Calculated properties

Ba₂Cu₂LaO₇Tl in Pmm2, uniaxially strained by +1% along [001], zero transverse strain
functional: DFT (r2SCAN)
remark: doubtful
electronic DOS in a window of about ±0.4 eV centered on the Fermi energy: 0.136 states/eV per atom

MoReSe4 in P-6m2, on the lattice of MoReS4
functional: r2SCAN+rVV10
calculated band-gap energy: 0.00 eV

Pb₆S₂SeTe₃ in P31m, using the Hg₆SeS₂Te₃ cell parameters
functional: HSEsol
calculated band-gap energy: 0.00 eV

Pb₃Si₅ in P3m1
functional: DFT-PBE
calculated band-gap energy: 0.00 eV

NbO₄Y in P2/c
functional: DFT-PBE
calculated band-gap energy: 3.38 eV
measured: NbO4Y (monoclinic fergusonite, C2/c): band gap = 4.55 eV (powder, UV-vis diffuse reflectance)

AlBP₂ in P-6m2, under 3 GPa pressure
functional: PBE+D3(BJ)
a-axis length: 3.251 Å
c-axis length: 24.52 Å
volumetric mass density: 2.952 g/cm3
average nearest-neighbor distance ⟨d_NN⟩: 2.098 Å
smallest first-neighbour distance of phosphorus: 1.877 Å
largest P–ligand distance in the first coordination shell: 2.408 Å

N₂RuZr in R-3m, applied [0001]–[1-100] shear of +3.6%
functional: GW (G₀W₀@PBE)
calculated band-gap energy: 0.82 eV

FeNi in P4/mmm
functional: DFT-PBEsol
net magnetization: 1.46 μB/atom
measured: Fe0.5Ni0.5 (alloy, Fm-3m): saturation moment per atom = 1.65 μB (magnetisation)